{"compound": "cubic ZrO2", "space_group": "Fm-3m", "system": "at 2 GPa", "measured": "ZrO2 (Fm-3m) at ambient pressure: volume = 10.99 Å³/atom (diffraction)", "method": "DFT-PBEsol", "volume per atom [Å^3/atom]": 10.8}